Simulation summary

Mg3Zn2O5 (#71), (001) facet, 15.0 Å film
functional: PBEsol+D3(BJ)
remark: doubtful: it includes the strain energy of another functional's geometry
surface energy per unit area: 2.69 J/m²

In3AsSb2 (#119)
functional: GGA-PBEsol
unit-cell edge length a: 4.520 Å
cell length c: 19.07 Å

beta-Si3N4 (P63/m), (0001) surface, 5.8 Å film
functional: LAK
E_vac − E_CBM: 3.52 eV
lab value: Si3N4 (amorphous): electron affinity = 2.1 eV

BaCuGaP2 (#119), (100) facet, 7.9 Å film
functional: GGA-PBE
calculated bandgap energy: 0.29 eV

TaWS3Se (#156)
functional: r2SCAN meta-GGA
DOS near E_F (about ±0.4 eV): 0.322 states/eV per atom

bismuth disulfide (#12), (001) facet, 13.2 Å film
functional: GGA-PBEsol
mean NN distance: 2.431 Å
slab thickness between the outermost nuclei: 11.90 Å
separation of the closest pair of atoms: 2.069 Å

Ni3Fe (#139)
functional: GGA-PBEsol
mean atomic volume: 10.6 Å³ per atom
lab value: Ni3Fe (Pm-3m): volume = 11.14 Å³/atom (diffraction)

TiMo2TaS8 (#25), P atom occupying a S lattice site (next to 1 Mo and 2 Ti), 1 in 32
functional: r2SCAN+D3(BJ)-ATM
DOS near E_F (about ±0.4 eV): 0.378 states/eV per atom

InAlP2, (11-20)-oriented film, about 8 Å thick ({110} on the underlying cubic axes), with Sb for the outermost P
functional: WC
calculated bandgap energy: 1.29 eV

ilmenite-type sodium niobate
functional: GGA-PBEsol
mass per unit volume: 4.253 g/cm3
mean NN distance: 1.986 Å
unit-cell edge length a: 5.330 Å
cell length c: 15.61 Å
mean separation ⟨d⟩ between sodium and its 6 closest neighbors: 2.408 Å
lab value: a = 5.335, c = 15.611 Å (diffraction); NaNbO3 (Pbcm): density = 4.57 g/cm³ (theoretical (X-ray) density)

Sr2FeH6 (#225), (111) facet, 4.3 Å film
functional: SevenNet-l3i5 (machine-learned potential)
surface energy per unit area: 0.25 J/m²

gallium(II) sulfide (#166)
functional: r2SCAN+rVV10
remark: doubtful: it includes the strain energy of another functional's geometry
formation energy per atom: -0.81 eV per atom
lab value: GaS (P63/mmc): formation enthalpy = -46.4 kcal/mol, or -1.01 eV/atom (298 K, combustion calorimetry)

LiLaTiO4 (P4/nmm), (100) surface, 3.8 Å film
functional: HSE06+D3(BJ)-ATM
calculated E_g^dir: 4.961 eV

Sn2S3Se (Imm2), I substituting for Se, 1 in 4
functional: r2SCAN meta-GGA
remark: doubtful: it includes the strain energy of another functional's geometry
energy of substitution: 0.44 eV

NiGe, (001) film, about 9 Å thick
functional: r2SCAN meta-GGA
remark: doubtful
DOS near E_F (about ±0.2 eV): 0.438 states/eV per atom

CdHg3SeSTe2 (#8)
functional: GGA-PBEsol
remark: doubtful: it includes the strain energy of another functional's geometry
formation energy per atom: -0.23 eV per atom